r²SCAN predicts that BaH2SiP4O14 [P-1] has a calculated band gap of 6.67 eV. r²SCAN gives Ti4P3 [I-43d] a calculated band gap of 0.00 eV. r²SCAN+rVV10 gives AuF6Ir [P-1] a calculated band gap of 0.46 eV. r²SCAN gives SSc3 [Cmcm] a calculated band gap of 0.00 eV. r²SCAN gives La4Al3O10 [I4/mmm] a calculated band gap of 0.00 eV. In experiments on Ni2Mo3O8 (P63mc), the band gap is 1.7 eV (polar hexagonal A2Mo3O8 (kamiokite type), single crystal, optical transmittance). r²SCAN+U predicts that Ni2Mo3O8 [P63mc] has a calculated band gap of 2.25 eV. r²SCAN+U gives layered perovskite F4NiRb2 a calculated band gap of 5.13 eV. r²SCAN gives BiCCaFO4 [Pcca] a calculated band gap of 2.99 eV. r²SCAN predicts that AsCa2MgP [Cmc2_1] has a calculated band gap of 1.70 eV. r²SCAN gives CdCsO4P [P2_1] a calculated band gap of 3.59 eV. r²SCAN predicts that ZrNiP2 [P4/nmm] has a calculated band gap of 0.00 eV. r²SCAN predicts that Hf6Zn6O [Fd-3m] has a calculated band gap of 0.00 eV. r²SCAN gives Zn4MnSe5 [Cm] a calculated band gap of 1.91 eV. r²SCAN+rVV10 gives BF7Ge2 [Pnma] a calculated band gap of 5.19 eV. r²SCAN+rVV10 predicts that SrI2·H2O [Pnma] has a calculated band gap of 4.21 eV. r²SCAN+U predicts that MnO6Sm2Ti [P2_1/c] (remark: 4f levels left out) has a calculated band gap of 2.14 eV. r²SCAN+U gives double perovskite CaMnO6Ti2 [P4_2mc] a calculated band gap of 1.73 eV. r²SCAN+rVV10 predicts that K2CoSe2 [Ibam] has a calculated band gap of 1.55 eV. r²SCAN predicts that Ag6SeF12 [R-3] has a calculated band gap of 0.00 eV. r²SCAN gives Ga2N4Sr3 [Pnna] a calculated band gap of 2.15 eV. Experimentally, Fe2LuO4 (R-3m) has a band gap of 0.5 eV (optical spectroscopy). r²SCAN+U gives Fe2LuO4 [Pm] a calculated band gap of 1.07 eV. r²SCAN predicts that Sr2Mg2P3 [C2/m] has a calculated band gap of 0.75 eV. r²SCAN gives PtSe [P4_2/mmc] a calculated band gap of 0.20 eV. r²SCAN+U gives CoO5Sr3 [I4/mcm] a calculated band gap of 0.96 eV. r²SCAN+rVV10 predicts that FTi [R-3m] has a calculated band gap of 0.00 eV. r²SCAN gives O4Sr2Zr [Pbam] a calculated band gap of 4.07 eV. r²SCAN predicts that O2RbSc [R-3m] has a calculated band gap of 3.84 eV. r²SCAN predicts that CuGaSTe [I2_12_12_1] has a calculated band gap of 0.68 eV. r²SCAN predicts that Ge2Lu2O7 [C2/m] has a calculated band gap of 4.50 eV. r²SCAN gives ordered GeSe0.2S0.8 [C2/m] a calculated band gap of 0.00 eV.